Simulation summary

| Formula | Symmetry | measured | Theory | Remark | Calculated bandgap energy [eV] |
|---|---|---|---|---|---|
| LiMnAlH6 | P21/c | - | r²SCAN | - | 0.9 |
| AgCu5S4 | Pmmn | - | r²SCAN | - | 0.0 |
| Zn2InGaO5 | P6_3/mmc | band gap 3.23 eV (powder, optical gap) | r²SCAN | - | 1.8 |
| Nd2Ti3O8Cl2 | Pbcn | - | HSE06 | 4f levels left out | 4.7 |
| Ag2ScO4 | C2/c | - | r²SCAN | - | 0.3 |
| Ce6Si4S17 | P-1 | band gap 2.56 eV (triclinic) | HSE06 | - | 3.6 |
| AuAsAt | P-1 | - | r²SCAN+rVV10 | - | 0.5 |
| PdPtGe | F-43m | - | r²SCAN | - | 0.0 |
| MgH4S2Cl2 | C2/m | - | HSE06 | - | 4.8 |
| Na5HfAs3 | P2_1/c | - | HSE06 | - | 1.6 |
| Pu2N2F | C2/m | - | r²SCAN | - | 0.1 |
| NdNpO2I2 | P4mm | - | r²SCAN+rVV10 | 4f levels left out | 1.3 |
| Hf2Co7 | Fmmm | - | r²SCAN | - | 0.0 |
| U3NpOs2 | Cm | - | r²SCAN | - | 0.0 |
| MnS6F2 | C2/m | - | HSE06 | - | 2.5 |
| KPd2Sb2 | C2/m | - | r²SCAN+rVV10 | - | 0.0 |